Computed values

- 1T-stannic selenide: optB88-vdW Hill shear modulus 18.17 GPa, VRH Young's modulus 46.37 GPa, stiffness matrix element C11 94.08 GPa, stiffness matrix element C12 24.90 GPa, stiffness matrix element C13 19.78 GPa
- InB2N2P [P3m1]: r2SCAN wavenumber of the lowest-lying optical phonon at the Brillouin zone centre (negative if imaginary) 124.7 1/cm
- hexagonal nickel monoantimonide: MACE-MPA-0 (machine-learned potential) V/N 17.7 Å^3/atom; vs lab value: volume = 17.22 Å³/atom (diffraction)
- TiVCN [R3m]: PBEsol V/N 9.1 Å^3/atom
- Fe3TlTe3 [P63/m], +2.4% uniaxial strain along [0001], other dimensions held: LDA net magnetic moment μ 0.88 μB/atom
- Mg₃Zn₄O₇ [Cm], Cm-ordered, unlike-pair fraction 43%: LAK (remark: doubtful: it includes the strain energy of another functional's geometry) configurational energy relative to the ordered Cm structure containing 48% unlike pairs 0.671 meV/atom
- InAl₅ [C2/m]: SevenNet-0 (machine-learned potential) (remark: doubtful: it relaxed to a cell whose proportions differ from the given one's by over 8%) heat of formation 0.08 eV per atom
- Cu₇Zn [P2/m]: GFN1-xTB (tight binding) (remark: without LO-TO splitting) highest phonon wavenumber at q = 0 (without LO–TO splitting) 159 1/cm
- magnesium titanium trioxide [P4mm], at 5 GPa: mBJ theoretical band-gap energy 4.01 eV; vs lab value: MgTiO3 (geikielite, R-3) at ambient pressure: band gap = 3.7 eV
- CrSn₂ [P6₄22]: WC (remark: not the ground state) net magnetic moment μ 1.13 μB/atom
- Ba₂Ti₂N₃F₃ [Cm]: r2SCAN (remark: doubtful) density of states N(E) averaged over approximately EF ± 0.2 eV 0.254 states/eV per atom
- MnSbSe₂I [C2/m], FM: PBE unit cell dimension a 13.50 Å, b lattice parameter 4.061 Å, c-axis length 10.22 Å, calculated density 5.476 g/cm³, average nearest-neighbor distance ⟨dNN⟩ 2.701 Å, angle β between the conventional lattice vectors a and c 91.88 °; vs lab value: MnSbSe2I (C2/m): a = 13.319, b = 4.036, c = 10.105 Å (153 K, X-ray diffraction, on the paper's own axes)
- Ba₂ZrNbO₆ [P4/mmm]: SevenNet-0 (machine-learned potential) (remark: without LO-TO splitting) highest phonon wavenumber at q = 0 (without LO–TO splitting) 594 1/cm
- Li₂ZnTiH₈ [P-1], at 10 GPa: PBEsol calculated density 2.921 g/cm³, average nearest-neighbor distance ⟨dNN⟩ 1.744 Å, min. Li–1NN distance 1.766 Å, distance from lithium to the furthest atom in its first coordination sphere 2.048 Å, relative volume variation -21.71 %
- Sc₃YGaN₅ [Cm]: PBE (remark: doubtful: it includes the strain energy of another functional's geometry) heat of formation -1.64 eV per atom
- PbZnS₂ [I4/mcm]: PBE heat of formation -0.51 eV per atom
- SnSi3C2Ge2 [Cm], +2% uniaxial strain along [100]: PBE density of states N(E) averaged over approximately EF ± 0.2 eV 0.090 states/eV per atom, strain-induced change in total energy 4.446 meV/atom, uniaxial stress (tension positive) 4.217 GPa
- TaGa₂ [P6/mmm]: SCAN V/N 15.6 Å^3/atom
- RbVCl₃ [P6₃/mmc], (0001) plane strained biaxially by +2.25%: PBEsol maximum local spin moment 2.493 μB; vs lab value: unstrained RbVCl3 (P63/mmc): ordered moment = 2.3 μB (for V, extrapolated to 0 K)
- AlBN₂ [Pmma]: PW91 theoretical smallest valence-to-conduction band gap at the same k-point 2.784 eV
- TiNb₂N₃ [C2/m]: PBEsol min. Ti–1NN distance 2.096 Å, distance from titanium to the furthest atom in its first coordination sphere 2.131 Å
- W2Mo2SeS7 [Cm], +3% biaxial strain in the (100) plane, other dimensions held: PET-OMat-S+D3(BJ) (machine-learned potential) strain-induced change in total energy 25.49 meV/atom, average in-plane normal stress (+ tensile, − compressive) 7.299 GPa
- InSb [R-3m], on the lattice of AlSb: PBEsol (remark: doubtful: the k-mesh, or the interpolation on it, may be too coarse) average nearest-neighbor distance ⟨dNN⟩ 3.103 Å, ⟨d⟩ from the In site to its 12 NNs 3.163 Å
- ordered Sc₀.₇₅Al₀.₂₅N [R-3m], uniaxial [0001] strain of -2.4%, laterally clamped: PBEsol theoretical band-gap energy 0.00 eV